{"compound": "alpha-cristobalite silicon(IV) oxide(001) surface", "space_group": "#92", "system": "slab thickness = 5.3 Å", "method": "HSE06@PBE", "electron affinity [eV]": 4.11, "lab value": "SiO2 (phase not stated): electron affinity 0.9 eV"}
{"compound": "As2Se3 (diarsenic triselenide)", "space_group": "#12", "method": "PBE+D3(BJ)", "lattice constant a [Å]": 13.20, "lattice constant b [Å]": 3.746, "lattice constant c [Å]": 9.259, "lab value": "a = 13.37, b = 3.73, c = 9.31 Å (powder, diffraction, on the paper's own axes)"}
{"compound": "YSc3Pt4Bi4", "space_group": "#215", "method": "r2SCAN meta-GGA", "formation energy [eV per atom]": -1.09}
{"compound": "alpha-AlF3", "space_group": "R-3c", "system": "neutral F vacancy, 32-atom cell, F-rich", "method": "DFT (PBEsol)", "formation energy [eV]": 6.78}
{"compound": "BaSrMnSnO6", "space_group": "P3m1", "method": "AM05+U", "mean electron effective mass [electron masses]": 1.88}
{"compound": "ZrSiTe (zirconium silicon telluride)", "space_group": "#129", "system": "(100) slab, slab thickness = 9.3 Å", "method": "DFT (PBE)", "remark": "doubtful: it includes the strain energy of another functional's geometry", "surface energy [J/m²]": 1.35}
{"compound": "Ti3Co2NiSi3(110) surface", "space_group": "#38", "system": "slab thickness = 6.9 Å", "method": "DFT (PBEsol)", "density of states within about 0.2 eV of the Fermi level [states/eV per atom]": 0.851}
{"compound": "InTe (indium(II) telluride)", "space_group": "#187", "system": "neutral Te monovacancy (site 2 of 2), 32-site supercell", "method": "PBE+D3(BJ)", "mean outward shift of the defect site's first shell of neighbours [Å]": -0.353, "largest shift of a host atom [Å]": 0.360}